Computed values

crystal	symmetry	system	theory	remark	volume [Å³/atom]	experiment
HfVN2	Pmmm, orthorhombic	-	GGA-PBE	-	11	-
4H-SiC	P63mc	-	non-SCC DFTB (tight binding)	-	11	SiC (R3m): volume = 10.36 Å³/atom (diffraction)
BaTaAsO2	P4/mmm, tetragonal	-	SevenNet-l3i5 (machine-learned potential)	-	18	-
rutile (titanium dioxide)	-	(001)-plane biaxial strain: -0.75%	GGA-PBE	-	11	unstrained TiO2 (P42/mnm): volume = 10.41 Å³/atom (diffraction)
InNbTe4	Imma, orthorhombic	-	r²SCAN	-	32	-
calcium metaplumbate	Pm-3m, cubic	-	GGA-PBEsol	-	15	-
Hf2MoRu3Si3	Amm2, orthorhombic	-	r²SCAN	-	15	-
ordered Sn1.5GeSi0.5N4	Pm, monoclinic	(001)-plane biaxial strain: -1%	r²SCAN	-	14	-
ScYSi2O7	C2	-	GGA-PBE	-	12	-
zinc germanium nitride	P3m1, trigonal	-	PET-OMat-S (machine-learned potential)	-	12	ZnGeN2 (Pna21): volume = 11.40 Å³/atom (diffraction)
TiCoPtAl	Pmmm, orthorhombic	(001)-plane biaxial strain: -1.6%	MACE-MPA-0 (machine-learned potential)	-	14	-
HfNbC2	P4/mmm	-	PET-OMat-S (machine-learned potential)	-	12	-
CuZnO2	R3m, rhombohedral	-	MACE-MPA-0 (machine-learned potential)	-	12	-
Nb3WO8	Cmmm, orthorhombic	-	CHGNet 0.3.0 (machine-learned potential)	doubtful: it relaxed to a cell whose proportions differ from the given one's by over 8%	12	-
ordered W0.5Mo0.5GeSi	Amm2, orthorhombic	(001)-plane biaxial strain: +2%	GGA-PBE	-	15	-
L12 MnZn3	Pm-3m	-	DFT-LDA	not the ground state; doubtful	12	volume = 14.38 Å³/atom (diffraction)